Computed values

NbMn2Te6 (niobium manganese telluride) (C2/m, No. 12) ((010) in-plane biaxial strain of +0.8%) was studied in rVV10, where its N(E) within ~0.2 eV of EF equals 0.489 states/eV per atom, its spin polarization around the Fermi energy equals -37.04 %, its largest local magnetic moment (spin contribution) equals 2.626 Bohr magnetons, its E_strained − E_unstrained equals 0.706 meV per atom and its mean in-plane stress σ∥ (positive = tensile) equals 0.493 GPa. Within HSE06+BSE, LiAcFeH6 (lithium actinium iron hydride) (P3m1, No. 156) (-1.5% axial strain in the [0001] direction) is found to have a binding energy of the first direct exciton of 0.652 eV. intermetallic Co2CuAl (P4/mmm, No. 123) was studied in HSE06 (remark: doubtful: it relaxed to a cell whose proportions differ from the given one's by over 8%), where its calculated band-gap energy equals 0.00 eV. C14H6Br2O2 (P-1) was studied in r2SCAN+D3(BJ), where its V/N equals 11.5 Å3/atom. Experiment gives C14H6Br2O2 (P-1) a volume of 11.91 Å³/atom (100 K, diffraction). Within EAM (force field), intermetallic FeCo4Pt6Cu (Pmm2, No. 25) is found to have a lowest ω_opt(Γ) (< 0 if imaginary) of 65.36 cm-1. CdCu2S3SiTe (Cm, No. 8) was studied in PET-MAD-S 1.6 (machine-learned potential), where its V/N equals 21.1 Å3/atom. Within PBEsol, Ni3Co4Ga (P4/mmm) is found to have a net magnetization of 0.95 μB/atom. Rh3Mg2In (P4/mmm) (on the lattice of Rh3Zn2In) was studied in r2SCAN, where its bulk modulus B0 equals 191 GPa. Within HSE06@PBE, MgZn2S3 (magnesium zinc sulfide) (I-4m2, No. 119) is found to have a calculated band-gap energy of 3.65 eV. Pb3SnTe4 (lead tin telluride) (C2/m, No. 12) ((001) in-plane biaxial strain of +1%) was studied in r2SCAN, where its a equals 15.39 Å, its length of lattice vector b equals 4.638 Å, its c-axis length equals 7.897 Å, its theoretical density equals 7.476 g/cm³, its average nearest-neighbor distance equals 3.232 Å and its shortest bond length from Te to its first coordination sphere equals 3.209 Å. Within PET-OMat-S (machine-learned potential), Hg6SSe6Sn2Te (Imm2, No. 44) (remark: without LO-TO splitting) is found to have a top zone-centre optical mode of 189 cm-1. Within r2SCAN, AlAs5Ga6N2 (Cm, No. 8) is found to have an electron band mass of 0.07 mₑ. Within r2SCAN, intermetallic Gd2Zn2Cu (C2/m, No. 12) (remark: doubtful: it relaxed to a cell whose proportions differ from the given one's by over 8%) is found to have a longitudinal wave speed cL in a polycrystal of 3.460 km/s, a transverse sound velocity vt of the polycrystalline aggregate of 1.651 km/s and a θD from the mean sound velocity of 200.1 K. HgZn2Te3 (Cm) (Cm order) was studied in Stillinger-Weber (force field), where its transverse sound velocity vt of the polycrystalline aggregate equals 1.700 km/s and its θD from the mean sound velocity equals 182.8 K. F4Gd3Se2 (I4/mmm, No. 139) (at the lattice parameters of Gd3S2F4) was studied in r2SCAN (remark: doubtful: the run may have ended in a false, metastable or unconverged electronic or spin state), where its N(E) within ~0.2 eV of EF equals 1.085 states/eV per atom, its spin polarization around the Fermi energy equals -88.70 % and its largest local magnetic moment (spin contribution) equals 6.899 Bohr magnetons. Within MVS, Cr2MoZn12 (I4/m) (on the lattice of Cr2MoAu12) is found to have a spin polarization around the Fermi energy of -20.14 % and a largest local magnetic moment (spin contribution) of 3.970 Bohr magnetons. Hf3Zr2VN6 (hafnium zirconium vanadium nitride) (P3m1, No. 156) was studied in HSE06, where its N(E) within ~0.4 eV of EF equals 0.281 states/eV per atom. Within LDA, CBrAs (R3m) is found to have a calculated band-gap energy of 2.23 eV. Within r2SCAN, intermetallic RhPt5 (Cmmm, No. 65) is found to have a theoretical density of 19.85 g/cm³, an average nearest-neighbor distance of 2.757 Å, an a of 3.914 Å, a length of lattice vector b of 11.77 Å, a c-axis length of 3.916 Å and a mean Pt-site bond distance (CN = 12) of 2.772 Å. B2GeIr2 (I4/mmm, No. 139) was studied in LDA, where its calculated band-gap energy equals 0.00 eV. intermetallic Ti2W7 (P-3m1, No. 164) was studied in PET-OMat-S (machine-learned potential), where its polycrystalline shear modulus in the Voigt-Reuss-Hill approximation equals 76.54 GPa, its E_VRH equals 208.1 GPa, its C11 equals 345.7 GPa, its C12 equals 196.0 GPa, its C13 equals 197.5 GPa and its C33 equals 353.0 GPa. Li2SrCrO4 (lithium strontium chromium oxide) (I-42m, No. 121) was studied in SevenNet-l3i5 (machine-learned potential), where its lowest ω_opt(Γ) (< 0 if imaginary) equals 149.9 cm-1. intermetallic UPt4Cu (F-43m, No. 216) was studied in PET-OMat-S (machine-learned potential), where its formation energy per atom equals -0.49 eV atom⁻¹. MoNi2Si2 (molybdenum nickel silicide) (I4/mmm, No. 139) was studied in LDA (remark: doubtful: it includes the strain energy of another functional's geometry), where its formation energy per atom equals -0.43 eV atom⁻¹.